Simulation summary

orthorhombic NiFe2 (space group Cmme), (110) surface plane, 5.8 Å slab | DFT-r2SCAN | magnetic moment 2.16 μB per atom
tetragonal Zr2CN (space group P4/mmm) | PET-MAD-S 1.6 (machine-learned potential) | volume 12.6 Å³ per atom
Sb8S6Te5Se (space group Pm) | PBE+D3(BJ) | electron effective mass 0.25 electron masses
hexagonal TiO2 (space group P6222), (11-20) surface plane, 12.4 Å slab | DFT-HSE06 | computed smallest direct gap 4.776 eV; vs measured: bulk TiO2 (anatase, I41/amd): smallest direct gap = 3.98 eV (experiment quoted from earlier work)
rhombohedral Sn2NaAs2 (space group R-3m) | DFT-PBE | density of states within about 0.2 eV of the Fermi level 0.328 states/eV per atom
La3Pd3As4 (space group I-43d) | DFT-r2SCAN | lattice constant a 9.639 Å
hexagonal WNbS4 (space group P-6m2), neutral S vacancy (next to 3 W), cell size N_atoms = 24 | PBE+D3(BJ) | mean outward shift of the defect site's first shell of neighbours -0.035 Å | largest shift of a host atom 0.040 Å
trigonal PtSeTe (space group P3m1), (11-20) surface plane, 5.9 Å slab | DFT-PBEsol | density of states within about 0.2 eV of the Fermi level 0.346 states/eV per atom
orthorhombic NbTaO5 (space group Pmn21), (100) surface plane, 9.6 Å slab | DFT-HSE06 | ionization energy 7.29 eV
monoclinic Zn2SiGeN4 (space group Pc) | SCAN | hole mass (harmonic mean over directions) 0.717 m_e
rock-salt CrN (space group Fm-3m) | WC (remark: not the ground state) | computed band gap 0.00 eV
half-Heusler RuTaSb, Mn incorporated on the Ru sublattice, site fraction 1/8 | DFT-PBEsol (remark: doubtful: it includes the strain energy of another functional's geometry) | substitution energy 0.94 eV
rhombohedral Bi2S3 (space group R-3m) | HSE06@PBE | computed band gap 1.05 eV; vs measured: Bi2S3 (phase not stated): band gap = 1.3 eV (direct, approximate)
monoclinic Ni2Pd2PtFe (space group C2), (100) surface plane, 8.7 Å slab | DFT-r2SCAN | work function 5.01 eV
orthorhombic SnCu2Au (space group Ama2) | SevenNet-l3i5 (machine-learned potential) (remark: doubtful: it relaxed to a cell whose proportions differ from the given one's by over 8%) | formation energy 0.01 eV per atom
trigonal ScGe2SbTe5 (space group P3m1), neutral Te vacancy (next to 6 Ge), relative to the pure elements, supercell of 36 atoms | rev-vdW-DF2 | formation energy 2.44 eV
orthorhombic GaAlInAs3 (space group C2221), (110) surface plane, 11.0 Å slab | PET-OMAD-S (machine-learned potential) | surface energy 1.10 J/m²
monoclinic SnHfGe4Si2O16 (space group C2/m) | DFT-PBE | electron effective mass 0.30 electron masses
rutile-type SiO2, (101) surface plane, 11.3 Å slab | non-SCC DFTB (tight binding) | surface energy 1.94 J/m²; vs measured: SiO2 (phase not stated): mean surface energy = 0.287 J/m² (surface free energy in vacuo)
rhombohedral PtTe (space group R-3m), Sb incorporated on the Te sublattice, x_Sb = 12.5% | rev-vdW-DF2 | density of states within about 0.4 eV of the Fermi level 0.497 states/eV per atom
orthorhombic TiHfSi2 (space group Pmc21) | DFT-PBEsol | formation energy -0.85 eV per atom
rhombohedral Sn2K2O3 (space group R-3m) | DFT-PBE (remark: doubtful: it includes the strain energy of another functional's geometry) | formation energy -1.41 eV per atom
cubic VKRb2F6 (space group Fm-3m) | PW91 (remark: doubtful) | density of states within about 0.4 eV of the Fermi level 0.384 states/eV per atom | spin polarisation near the Fermi level 100 %
monoclinic AlGa2In2Sb5 (space group Cm) | MACE-MPA-0 (machine-learned potential) | volume 32.2 Å³ per atom